Simulation summary

[HSE06] ZnSe (space group R3m) (remark: without LO-TO splitting): ω_max(Γ) = 236 1/cm; vs experiment: ZnSe (zinc blende, F-43m): highest zone-centre phonon = 205 cm⁻¹ (powder, 300 K, Raman scattering)
[PBEsol] Y4Pb7Ge (space group Cm, monoclinic): aggregate shear-wave velocity V_S = 1.846 km s⁻¹, Θ_D (elastic) = 204.8 K
[PET-OMat-S (machine-learned potential)] Mg2Sc2MoWO8 (space group C2/m, monoclinic) (remark: not the ground state; doubtful: it relaxed to a cell whose proportions differ from the given one's by over 8%): V/N = 12.5 Å³ per atom
[PBEsol+D3(BJ)] Rb6Au4BrCl (space group I4/mmm): hole effective mass (harmonic mean over directions) = 0.217 mₑ
[HSE06] CaY2Pt3 (space group P4/mmm) (remark: doubtful: it includes the strain energy of another functional's geometry): formation energy = -1.22 eV per atom
[r²SCAN] K6F4BrCl (space group C2/m, monoclinic): average distance from Br to its 8 nearest neighbors = 3.378 angstrom, average distance from Cl to its 8 nearest neighbors = 3.364 angstrom
[r²SCAN] SrMg2Bi2 (space group I4/mmm), +1% biaxial strain in the (001) plane: V/N = 31.6 Å³ per atom
[HSE06] SnSe2O6 (space group P21/c, monoclinic), (100) in-plane biaxial strain of +1.2%: calculated VBM–CBM gap = 4.90 eV